Compound, Space group, Case, Method, Calculated band gap [eV], expt.
Si4C3Ge, #121, uniaxially strained by -0.8% along [001], GGA-PBEsol, 0.0, -
Ag2Zn2AlGaTe6, #1, pressurized to 6 GPa, HSE06, 1.4, -
SrSiAs2, #122, -, PBE0, 2.1, -
Hf4NiAl, I422, -, r²SCAN, 0.0, -
Sr3Ti2GeO9, #164, same cell size and shape as Sr3Ti2SnO9, HISS, 4.4, -
HfTi4ZrN6 (hafnium titanium zirconium nitride), #123, -, HISS, 0.0, -
gold, -, -, OFR2, 0.0, "band gap 0 eV (a metal, no gap)"
ZnAs2, P-3m1, -, HSE06, 0.0, ZnAs2 (P21/c): band gap 0.92 eV
CdI2-type germanium(II) iodide, -, "+1.5% (0001) biaxial strain, out-of-plane dimension fixed", HSE06, 2.6, unstrained GeI2 (P-3m1): band gap 2.59 eV (optical measurement)
SrCa2F6 (strontium calcium fluoride), #162, (0001) plane strained biaxially by -0.8%, HISS, 10.1, -
BeZn3Se4 (beryllium zinc selenide), #160, -, CAM-B3LYP+SOC, 5.2, -
Nb2CSi, #44, same cell size and shape as W2CSi, HSE03, 0.0, -